DFT results

B1 rubidium bromide
functional: r²SCAN+D3
remark: without LO-TO splitting
highest-frequency Γ mode without LO–TO splitting: 94 cm^-1
measured: RbBr (Fm-3m): highest zone-centre phonon 88 cm⁻¹ (film, far-infrared transmission)

ZnSc2S4 (space group Fd-3m)
functional: HSEsol
V/N: 20.2 Å^3/atom

MnP-type palladium monogermanide (space group Pnma)
functional: MS2
formation enthalpy: -0.51 eV per atom

trigonal BiTeI (bismuth telluroiodide) (space group P3m1)
functional: PBE+D3
remark: of the electrons alone, at long wavelengths
refr. index: 3.59
Δn: 0.662

RbClO3 (space group R3m)
functional: PBEsol
unit-cell parameter a: 6.005 Å
unit-cell parameter c: 8.439 Å
measured: a = 6.089, c = 8.174 Å (298 K, X-ray powder diffraction)

ζ-Fe2N-type divanadium carbide
functional: HSE06+D3
unit-cell parameter a: 4.391 Å
b-axis length: 5.688 Å
unit-cell parameter c: 4.877 Å
measured: a = 4.57, b = 5.742, c = 5.026 Å (diffraction, on the paper's own axes)

monoclinic Li$_2$MoO$_6$Te (space group P2$_1$/c)
functional: r²SCAN+D3
calculated energy band gap: 3.33 eV

rock-salt cesium fluoride (space group Fm$\bar{3}$m)
functional: r²SCANh
V/N: 27.0 Å^3/atom
measured: volume 27.11 Å³/atom (diffraction)

Nb3Se5Cl7 (space group P21/m), on the r2SCAN+rVV10 structure
functional: r²SCAN0
calculated energy band gap: 2.95 eV
measured: band gap 1.49 eV (monoclinic, 300 K)

B2 IrAl (space group Pm-3m)
functional: HSE06+D3
V/N: 12.8 Å^3/atom

delta-Y2S3 (space group P21/m), on the r2SCAN structure
functional: r²SCAN0
calculated energy band gap: 3.33 eV
measured: band gap 2.58 eV (monoclinic)

orthorhombic aluminum tungstate
functional: PBE
V/N: 16.1 Å^3/atom

Ru3Sn7 (space group Im-3m)
functional: PBE
unit-cell parameter a: 9.472 Å
measured: a = 9.351 Å (Ir3Sn7 type (D8f))

filled skutterudite EuRu4Sb12
functional: r2SCAN
formation enthalpy: -0.36 eV per atom

orthorhombic Ba$_3$P$_3$O$_{10}$Cl (space group Pca2$_1$)
functional: revTPSS
formation enthalpy: -2.74 eV per atom

chalcopyrite cadmium germanium arsenide
functional: HSE06+D3
unit-cell parameter a: 5.902 Å
unit-cell parameter c: 11.139 Å
measured: a = 5.943 Å